Simulation summary

Compound & Space group & System & Method & Calculated energy gap [eV] & measured \\
\hline
Mg$_3$BN$_3$ & P4/mmm & -0.75% biaxial strain in the (100) plane & M11 & 6.12 & - \\
Al$_2$Rb$_2$Se$_3$S & Pm & - & mBEEF & 3.56 & - \\
Be8Ta3Ti & Fmmm & - & DFT-PBEsol & 0.00 & - \\
tetragonal NbYO$_4$ & I4$_1$/a & - & DFT-PBEsol & 3.83 & NbYO4 (monoclinic fergusonite, C2/c): band gap 4.56 eV (powder, 300 K, diffuse reflectance) \\
Pd2TeSeS2 & P1 & - & hybrid DFT (HSE06) & 1.18 & - \\
MgCu2SiS2TeSe & P1 & - & DFT-PBEsol & 0.92 & - \\
BeO & P4$_2$/mnm & - & DFT (LDA) & 7.52 & BeO (P63mc): band gap 10.6 eV \\
ZrTiO4 & I41md & at 6 GPa & hybrid DFT (HSE06) & 3.99 & ZrTiO4 (alloy, Pbcn) at ambient pressure: band gap 3.65 eV (diffuse reflectance at room temperature) \\
AlIn$_5$P$_4$As$_2$ & P3m1 & +2% biaxial strain in the (11-20) plane & r2SCAN+D3(BJ) & 0.42 & - \\
ReNi4Pd2Zn & P-4m2 & - & hybrid DFT (HSE06) & 0.00 & - \\
NpB2 & P6/mmm & - & hybrid DFT (HSE06) & 0.00 & - \\
A15 AuV$_3$ & - & +1% uniaxial strain along [001] & HSEsol & 0.00 & unstrained AuV3 (A15, Pm-3n): band gap 0 eV (a metal, no gap) \\
C$_{22}$H$_{18}$Cl$_2$N$_2$Pd & P-1 & - & HSE06+D3(BJ) & 3.92 & - \\
InK$_2$CsBr$_4$ & I4/mmm & at 4 GPa & DFT (r2SCAN) & 2.32 & - \\
Nb2Co4Al3 & P-3m1 & - & HSEsol & 0.00 & - \\
Sn6SSeTe4 & P-3m1 & on the lattice of Ge6SSeTe4 & DFT (LDA) & 0.00 & - \\